[DFT-LDA] orthorhombic ordered LiBiSe1.5S0.5 (space group No. 44): volume per atom = 22.4 Å³ per atom
[DFT (PBEsol)] rock-salt LuS (space group No. 225): volume per atom = 18.7 Å³ per atom [experiment: volume = 18.82 Å³/atom (diffraction)]
[DFT-LDA] cubic ordered InAs0.25P0.75 (space group No. 215): volume per atom = 25.5 Å³ per atom
[DFT (PBE)] rhombohedral InGaScAlO6 (space group No. 146): volume per atom = 10.8 Å³ per atom
[DFT (PBEsol)] trigonal CdAs2O6 (space group No. 162): volume per atom = 11.3 Å³ per atom [experiment: volume = 10.91 Å³/atom (293 K, diffraction)]
[MACE-MPA-0 (machine-learned potential)] trigonal TiW2 intermetallic (space group No. 164): volume per atom = 16.1 Å³ per atom
[PET-MAD-S 1.6 (machine-learned potential)] LuOs2Si2 (space group I4/mmm): volume per atom = 16.2 Å³ per atom
[DFT (PBEsol)] VSiC2 (space group P3m1): volume per atom = 10.8 Å³ per atom
[CHGNet 0.3.0 (machine-learned potential)] tetragonal ordered Mo0.5W0.5O3 (space group No. 123): volume per atom = 14.3 Å³ per atom
[SevenNet-0 (machine-learned potential)] trigonal manganese titanium niobium phosphide (Mn3Ti2NbP6) (space group No. 162): volume per atom = 14.7 Å³ per atom
[PET-OMAD-S (machine-learned potential)] cubic ScGa2 intermetallic (space group No. 227): volume per atom = 17.0 Å³ per atom [experiment: ScGa2 (Imma): volume = 18.06 Å³/atom (diffraction)]
[PET-OMAD-S (machine-learned potential)] hexagonal lithium silver phosphide (Li2AgP) (space group No. 194): volume per atom = 15.0 Å³ per atom
[r2SCAN meta-GGA] orthorhombic yttrium indium nitride (YIn2N3) (space group No. 63): volume per atom = 15.5 Å³ per atom
[DFT (PBEsol)] cubic Si4Ge3C (space group No. 215): volume per atom = 18.1 Å³ per atom
[MACE-MPA-0 (machine-learned potential)] monoclinic indium gallium arsenide (In2GaAs3) (space group No. 8): volume per atom = 27.7 Å³ per atom
[DFT-LDA] NiAs-type SnCu (space group No. 194): volume per atom = 17.7 Å³ per atom [experiment: volume = 19.33 Å³/atom (diffraction)]
[DFT (PBEsol)] rock-salt GeS (space group No. 225): volume per atom = 19.0 Å³ per atom [experiment: GeS (Pnma): volume = 20.54 Å³/atom (diffraction)]
[DFT-LDA] triclinic ordered MgSi0.25Ge0.75N2 (space group No. 1): volume per atom = 11.2 Å³ per atom
[DFT (PBE)] orthorhombic ordered Hf0.75Ti0.25Si2 (space group No. 21): volume per atom = 15.7 Å³ per atom
[r2SCAN meta-GGA] orthorhombic ordered Ba1.5Sr0.5ZrO4 (space group No. 38): volume per atom = 16.6 Å³ per atom
[PET-MAD-S 1.6 (machine-learned potential)] rhombohedral mercury zirconium sulfide (HgZrS3) (space group No. 167): volume per atom = 22.7 Å³ per atom
[AM05] rock-salt ZnO: volume per atom = 9.5 Å³ per atom [experiment: ZnO (P63mc): volume = 11.90 Å³/atom (298 K, diffraction)]
[DFT (PBEsol)] orthorhombic ruthenium niobium oxide (RuNbO4) (space group No. 65): volume per atom = 11.0 Å³ per atom
[rev-vdW-DF2] β-H2NiO2: volume per atom = 7.6 Å³ per atom [experiment: volume = 7.80 Å³/atom (293 K, diffraction)]